When Ni2MgNd2 (space group P4/mbm, #127) is calculated with r2SCAN, the bulk elastic modulus is 65 GPa. When Cr4MgSe8 (space group F-43m, #216) is calculated with r2SCAN, the shear modulus is 20 GPa and the Young modulus is 52 GPa. When β-lithium orthotantalate is calculated with HSE06, the static ε_r is 17.9. We ran Meep, on r2SCAN on rock-salt ScC (space group Fm-3m) and found that its image contrast of the mask's dense lines is 97.0 % and its mask ΔBF between two pitches is 6.3 nm. We ran r2SCAN+rVV10 on MoW3S8 (space group P-6m2, #187) and found that its ρ is 6.91 g/cm3, its energy relative to competing phases is 0 meV per atom and its energy of cohesion is 5.59 eV per atom. We ran PBEsol on Al3Tb2Ge4 (space group Cmce, #64) and found that its bulk elastic modulus is 84 GPa. When AgC3N4H2 (space group Pna21) is calculated with an optimally tuned hybrid with spin-orbit coupling, the calculated band gap is 4.22 eV. When C49 titanium disilicide (space group Cmcm, #63) is calculated with r2SCAN, the electrical resistivity of a square nanowire 8 nm wide at 300 K (r2SCAN, with any SOC correction) is 32.0 micro-ohm cm, the τ_Drude(300 K) is 26.1 fs, the phonon-limited resistivity at 77 K from the Ziman formula (r2SCAN, including any spin-orbit correction) is 1.02 micro-ohm cm, the r2SCAN plasma frequency is 3.32 eV, the d ln ρ_e-ph/dT at T = 300 K (r2SCAN, SOC-corrected where applicable) is 0.438 % per K and the resistivity anisotropy ρ_max/ρ_min (r2SCAN, with any spin-orbit correction) is 2.85. In experiments on TiSi2 (Fddd), the plasma energy is 4.2 eV (Drude fit to optical constants).